chalcopyrite copper indium sulfide in I-42d by DFT-HSE06 (remark: without LO-TO splitting) => highest optical phonon frequency at Γ 327 1/cm; vs experimental value: highest zone-centre phonon = 328 cm⁻¹ (infrared spectroscopy)
ScGa4AlP6 in P3m1 by DFT-HSE06 => calculated energy gap 1.7 eV
CaYB4 in P6/mmm by DFT-HSE06 => average volume per atom 12 Å³ per atom
Ca3Al2As4 in C2/c, +2.4% biaxial strain in the (010) plane, other dimensions held by DFT (LDA) => calculated direct gap Eg,dir 1.136 eV